According to PBE, unrelaxed, epsilon-FeO(OH) has a mean altermagnetic splitting in PBE of 0.111 eV, a largest altermagnetic splitting in PBE of 0.54 eV and a largest site moment in PBE of 3.46 μB. According to r2SCAN+rVV10, Ca3As2 in P-4m2 has a volume of 33.0 Å³ per atom. At the r2SCAN level, Rb2SeCl2F4 in I4/mmm shows a calculated band gap of 3.08 eV. At the r2SCAN level, MnSb2O6 in P-31m shows a largest atomic moment of 4.32 μB, a magnetisation of 0.00 T and a lead of parallel spins over the best other order of -5 meV per magnetic atom. When it is measured, the saturation moment per atom is 0.5444 μB (powder, in a saturating field, 2.4 K, pulsed-field magnetisation up to 25 T). When MnSb2O6 (P321) is measured, the ordered moment is 4.12 μB (for Mn, 6 K, neutron powder diffraction).